DFT results

| crystal | symmetry | case | method | volume per atom [Å³ per atom] | measured |
|---|---|---|---|---|---|
| Zn2HgBeTe4 | Pm | - | DFT (PBEsol) | 27.9 | - |
| AgNb | Cmmm | - | DFT (PBEsol) | 16.8 | - |
| Mn3MgLi2O8 | R-3m | - | DFT (PBE) | 10.1 | - |
| NbNBr | Cmmm | - | DFT (PBE) | 17.5 | - |
| CoIrRuTa | Pmmm | +0.8% uniaxial strain along [100] | PET-OMat-S (machine-learned potential) | 14.1 | - |
| Sn3SiC4 | P-43m | +0.75% biaxial strain in the (001) plane | DFT (PBEsol) | 14.4 | - |
| ScAuSe2 | P3m1 | - | PBE+D3(BJ) | 24.4 | - |
| YAlO3 | R32 | - | MACE-MPA-0 (machine-learned potential) | 11.7 | YAlO3 (P63/mmc): volume = 12.34 Å³/atom (diffraction) |
| ZrSi7C8 | P3m1 | - | GFN1-xTB (tight binding) | 12.0 | - |
| β-Mg3As2 | - | - | DFT (r2SCAN) | 21.2 | Mg3As2 (Pn-3m): volume = 22.70 Å³/atom (diffraction) |
| α-Co | P63/mmc | +2.4% biaxial strain in the (0001) plane | DFT (r2SCAN) | 10.9 | unstrained Co (P63/mmc): volume = 11.08 Å³/atom (diffraction) |
| Nb2Li16N8O | R-3 | - | SevenNet-l3i5 (machine-learned potential) | 9.8 | - |
| IrCu | R-3m | - | PET-OMAD-S (machine-learned potential) | 12.9 | - |
| CsO3Cl | Pnma | +2.4% biaxial strain in the (001) plane | DFT (PBEsol) | 22.6 | unstrained CsO3Cl (R3m): volume = 19.67 Å³/atom (298 K, diffraction) |
| Ba2PbSnO6 | Fm-3m | - | DFT (PBEsol) | 14.9 | - |
| Pb2LiCsCl6 | P4/mmm | - | DFT (PBE) | 36.6 | - |